{"compound": "hexagonal IrLiTe2", "space_group": "P63/mmc", "method": "PBEsol", "remark": "doubtful: the gap is so narrow that the bands may be inverted", "reciprocal of the direction-averaged inverse hole effective mass [m0]": 0.443}
{"compound": "hexagonal BaLiP", "space_group": "P63/mmc", "method": "HSE06", "theoretical E_g [eV]": 1.70}
{"compound": "CdGeN2", "space_group": "I-42d", "method": "PET-MAD-S 1.6 (machine-learned potential)", "remark": "without LO-TO splitting", "highest phonon wavenumber at q = 0 (without LO–TO splitting) [cm^-1]": 773}
{"compound": "orthorhombic Al3Cu2Rh", "space_group": "Cmmm", "method": "BLYP", "atomic volume [A^3/atom]": 14.0}
{"compound": "triclinic Cd4SSe2Te3Zn2", "space_group": "P1", "method": "PBEsol", "atomic volume [A^3/atom]": 28.2}
{"compound": "orthorhombic S2Si", "space_group": "Ibam", "system": "-1.5% [010] uniaxial strain", "method": "SevenNet-l3i5+D3(BJ) (machine-learned potential)", "atomic volume [A^3/atom]": 23.2, "expt.": "unstrained S2Si (Ibam): volume = 24.96 Å³/atom (diffraction)"}
{"compound": "trigonal InN3Sc2", "space_group": "P-3m1", "system": "at 8 gigapascals", "method": "PBEsol", "remark": "without LO-TO splitting", "highest phonon wavenumber at q = 0 (without LO–TO splitting) [cm^-1]": 643}
{"compound": "VFe4Pd", "space_group": "F-43m", "system": "on the lattice of NbFe4Pd", "method": "PBEsol", "remark": "doubtful", "magnetization M [μB per atom]": 1.02}